Calculated properties

crystal	symmetry	method	remark	result	experiment
Tl2Cu3NpF12	R-3m	r2SCAN+U+rVV10	-	site moments (Np) 2.57 μB	-
Cs2AuBr5	I4mm	r2SCAN+rVV10	-	mean Bader charge (Cs) 0.85 e; mean Bader charge (Au) 0.48 e; mean Bader charge (Br) -0.44 e	-
LiGe2N3	Cmc21	HSE06	-	calculated least direct gap 4.38 eV; calculated band gap with spin-orbit coupling 4.38 eV	band gap = 4.16 eV, optical gap = 3.9 eV (at room temperature, by diffuse reflectance, on a powder)
InLaCa2Te4	P2/m	r2SCAN+rVV10	-	field gradient Vzz (La) -4.80 ×10²¹ V/m²; field gradient's asymmetry (La) 0.03; quadrupole coupling size (La) 23.9 MHz; highest NQR line (La) 5.12 MHz; field gradient Vzz (In) 0.57 ×10²¹ V/m²; field gradient's asymmetry (In) 0.20	-
Al4Ir5Hf	P4/mmm	r²SCAN	-	elastic constant (C11) 449 GPa; elastic constant (C12) 123 GPa; elastic constant (C13) 164 GPa; elastic constant (C33) 421 GPa; elastic constant (C44) 123 GPa; elastic constant (C66) 119 GPa	-
trippkeite CuAs2O4	-	r²SCAN	-	other spins edge below the valence band top 0.05 eV; other spins edge above the conduction band bottom 1.58 eV	-
ordered Hf0.5Ti0.5Zn	Fm-3m	r²SCAN	-	volume 16.5 Å³ per atom	-
PdCaAs	Pnma	r²SCAN	-	gap slope with pressure 9.9 meV/GPa; calculated gap slope with log volume -0.73 eV; calculated least direct gap slope with log volume -0.57 eV; hydrostatic bulk modulus 73.1 GPa	-
Rb2AgBF6	P1	r²SCAN	-	field gradient Vzz (Ag) -17.2 ×10²¹ V/m²; field gradient's asymmetry (Ag) 0.08; field gradient Vzz (B) 0.118 ×10²¹ V/m²; field gradient's asymmetry (B) 0.31; quadrupole coupling size (B) 0.116 MHz; highest NQR line (B) 0.059 MHz	-
Al3RuSc3Ge2	P-62m	r²SCAN	metallic, and in good metals electrons carry most of the heat	bulk over shear modulus 1.38; longitudinal sound speed 6.70 km/s; transverse sound speed 4.06 km/s; mean sound speed 4.49 km/s; Debye temperature 516 K; minimum lattice thermal conductivity 1.2 W/(m K)	-
Li2PuBr6	P-31m	r2SCAN+rVV10	-	hole mass (in the ab plane) 1.8 m_e; hole mass (along c) 3.7 m_e	-
Cu4CaSrGe2	P-6m2	r²SCAN	-	interband ε2 (3 eV) 8.8; interband ε2 (5 eV) 5.6	-
BaHgSnS4	Pnn2	r2SCAN+rVV10	-	formation energy -1.05 eV per atom	-
PtIrGe6S2	P-1	r²SCAN	-	unscreened plasma energy of free electrons 2.99 eV; least unscreened plasma energy over polarisations 2.12 eV; lowest plasmon 18.77 eV; sunlight absorbed by an opaque piece 54 %; daylight through a 10 nm film 21 %; width of hyperbolic range 0.00 eV	-
Rb3GdI6	C2	r2SCAN+rVV10 shifted to the HSE06 gap	-	refractive index at long wavelengths 1.71; electronic permittivity 2.92; refractive index at 589 nm 1.74; birefringence at long wavelengths 0.008; birefringence at 589 nm 0.009; Abbe number 29	-
SiOCl2	P-1	HSE06	-	calculated least direct gap 7.24 eV; calculated band gap with spin-orbit coupling 7.14 eV	-
Al2Na2Se3	C2/m	r²SCAN	-	field gradient Vzz (Al) -3.59 ×10²¹ V/m²; field gradient's asymmetry (Al) 0.03; quadrupole coupling size (Al) 12.7 MHz; highest NQR line (Al) 3.82 MHz	-
NpRb2I4Cl2	C2/m	r2SCAN+rVV10	-	volume 38.9 Å³ per atom	-
ZnPt4Sc3	P4/mmm	r²SCAN	-	volume 16.8 Å³ per atom	-
PtFe5	Cmmm	r²SCAN	-	sizes of spin moments (with spin-orbit coupling, Pt) 0.61 μB; net spin moment (with spin-orbit coupling) 14.83 μB per formula unit	-
Tl2U3O20I4	P-1	r2SCAN shifted to the HSE06 gap with spin–orbit coupling	-	onset of direct absorption at 1 per μm 3.39 eV; calculated onset above band gap 0.10 eV; onset of direct absorption at 10 per μm 4.19 eV; direct absorption at 589 nm 0.00 per μm; efficiency of an ideal solar cell 0.5 μm thick by direct absorption 1.7 %	-
Na2MnC2O6	R-3	r2SCAN+U	-	mean Bader charge (Na) 0.89 e; mean Bader charge (Mn) 1.62 e; mean Bader charge (C) 2.36 e; mean Bader charge (O) -1.35 e	-
TiFeRh2	P4/mmm	HSE06	-	calculated band gap 0.00 eV	-
V3O7	I4/mmm	HSE06	-	calculated gap of one spin 3.18 eV	-
Hf2Au6Zn	C2/m	r²SCAN	-	mean Bader charge (Hf) 1.91 e; mean Bader charge (Au) -0.74 e; mean Bader charge (Zn) 0.61 e	-
PtMnCl6	C2	r2SCAN+U+rVV10	-	mean electron effective mass 2.30 electron masses	-
Ga2Zn2Mg	I4/mmm	r²SCAN	-	colour CIELAB (L*) 88; colour CIELAB (a*) -1; colour CIELAB (b*) -4; colour CIELAB (C*) 4	-
Pu3BaK2O12	P-1	r2SCAN shifted to the HSE06 gap	-	refractive index at 589 nm (at 29° from c) 2.07; refractive index at 589 nm (at 52° from a) 2.18; refractive index at 589 nm (at 61° from b) 2.26	-
Pt2Bi5	C2/c	r2SCAN+rVV10	-	resistivity times mean free path along worst axis 24.5 ×10⁻¹⁶ Ω m²	-
CdLaRbSe3	Cmcm	r2SCAN+rVV10	-	electrons per atom (filled shells, Rb 4p) 6.0; band centre from the valence band top (filled shells, Rb 4p) -10.21 eV; electrons per atom (filled shells, La 5d) 1.8; electrons per atom (filled shells, La 4f) 0.2; band centre from the valence band top (filled shells, La 4f) -0.69 eV; electrons per atom (filled shells, Cd 4d) 10	-
BiBaAs	C2/m	r2SCAN+rVV10	-	mean interband ε2 from 800 to 2500 nm 22	-
Si2Se	Cmcm	r2SCAN+rVV10	-	reflectance (450 nm) 32 %; reflectance (550 nm) 31 %; reflectance (633 nm) 30 %; reflectance (650 nm) 30 %	-